La3Zn2 (space group Immm) by HSE06 -> calculated band-gap energy 0.00 eV
LaCo3B2 (space group P6/mmm) by HSE06 -> calculated band-gap energy 0.00 eV
cubic BaFeO3 (space group Pm-3m) by r2SCAN-L -> mean atomic volume 12.1 A^3/atom [experimental value: BaFeO3 (R3m): volume = 13.08 Å³/atom (293 K, diffraction)]
Ti4Mo4C3N (space group I4mm) by LDA -> calculated band-gap energy 0.00 eV
SrMgO2 (space group P3121) by rigid-ion Morse (force field) -> mean atomic volume 15.8 A^3/atom
WPd3 (space group P63/mmc) by LDA -> mean density of states in a window of roughly ±0.2 eV centred on E_F 0.753 states/eV per atom
Sb2Te3 (diantimony tritelluride) (space group Pnma) by r2SCAN+D3(BJ) -> calculated band-gap energy 0.62 eV [experimental value: Sb2Te3 (phase not stated): band gap = 0.3 eV (thermal gap, slowly crystallized samples; zero gap also reported)]
BaPtGaSn2 (space group Imm2) by PBEsol -> heat of formation -0.71 eV per atom
Cd4S2SeTe (space group Amm2) by r2SCAN0 -> calculated smallest direct gap 2.152 eV
Cu2CoCrO4 (space group C2/m), -1.2% biaxial strain parallel to (001) by HISS -> calculated band-gap energy 3.42 eV
Ruddlesden-Popper distrontium titanate, +1.5% biaxial strain parallel to (110) by r2SCAN -> out-of-plane strain ε_⊥ for the (110) orientation -0.916 %
Cu2MgTiS2Se2 (space group Fmm2) by r2SCAN -> wavenumber of the lowest-lying optical phonon at the Brillouin zone centre (negative if imaginary) 59.33 cm-1